Crystal, Symmetry, System, Method, Remark, V/N [Å3/atom], measured
Li6S2Se, I4/mmm, -, HISS, -, 16, -
zinc-blende ZnS, F-43m, -, Stillinger-Weber (force field), -, 20, volume 20.51 Å³/atom (diffraction)
chair graphane (CH), -, -, rev-vdW-DF2, -, 6, -
BaIr2Cu, R3m, -1.2% biaxial strain in the (0001) plane, HSE12s+SOC, -, 22, -
N (nitrogen), P63/mmc, -, HSE06+D3, doubtful: two programs disagree under rVV10, 22, -
Mn4HgSTe4, R3m, -, r2SCAN, not the ground state, 31, -
BaPt4Ga, F-43m, -, r2SCAN+SOC, -, 19, -
FeCN2 (iron carbodiimide), R-3m, -, r2SCAN, -, 10, "FeCN2 (P63/mmc): volume 10.87 Å³/atom (293 K, diffraction)"
rock-salt indium arsenide, -, -, HSE06, -, 23, InAs (F-43m): volume 27.79 Å³/atom (diffraction)
Sr3CaMg6Ga2, R3m, -, r2SCAN, -, 28, -
Bi4SeTe5, C2/m, -, HSE06, -, 36, -
NbVC, P4/nmm, -, rSCAN, -, 12, -
La2TlTe, Cmcm, -, r2SCAN+D4, -, 34, -
GaAlNSb, Pmc21, -, r2SCAN, -, 18, -
HgPtCl6, C2/m, +3% uniaxial strain along [001], LDA, -, 23, -
CsAg2Cl2I, P21/m, -, vdW-DF-cx, -, 31, -